Calculated properties

Calculations on Co₃Ir₃Mo₂ (Pm) (uniaxial strain ∥ [100]: +1%) with PET-OMat-S (machine-learned potential) yield a strain-induced change in total energy of 1.521 meV atom⁻¹ and a longitudinal stress in uniaxial tension (+) or compression (−) of 3.587 GPa.
Calculations on Ga₂NiBa (Cmcm) (under +1.12% shear between [001] and [010]) with HSE06 hybrid DFT yield a computed Eg of 0.00 eV.
With MS1, we obtain for Cr4AlN3 (P63/mmc) an electronic DOS in a window of about ±0.4 eV centered on the Fermi energy of 0.350 states/eV per atom, a spin polarisation in the vicinity of the Fermi level of -8.84 % and a highest spin moment of any atom of 2.709 μ_B.
With HSE06+D3, we obtain for CS₂ (carbon bisulfide) (Pa-3) a computed minimum direct band gap of 4.496 eV.
Calculations on Nb₂SrBa₃O₉ (P-3m1) (uniaxial strain ∥ [11-20]: +2.4%) with r2SCAN meta-GGA yield a harmonic mean of the directional hole effective masses of 1.846 m_0, a strain-induced change in total energy of 3.959 meV atom⁻¹ and a longitudinal stress in uniaxial tension (+) or compression (−) of 3.513 GPa.
With GGA-PBEsol, we obtain for InPbIO6 (P312) (remark: without LO-TO splitting) a highest Γ-point phonon frequency of 645 cm-1.
Calculations on AlPdAg₂Sc₄ (R-3m) with SevenNet-0 (machine-learned potential) yield a GH of 11.41 GPa, an E_Hill of 32.66 GPa, a c11 of 97.26 GPa, a c12 of 71.17 GPa, a c13 of 64.98 GPa and a c33 of 124.9 GPa.
With MEAM (force field), we obtain for Ni (nickel) (uniaxial strain ∥ [111]: +1.5%) a V/N of 11.0 Å³/atom. When unstrained Ni (Fm-3m) is measured, the volume is 10.94 Å³/atom (293 K, diffraction).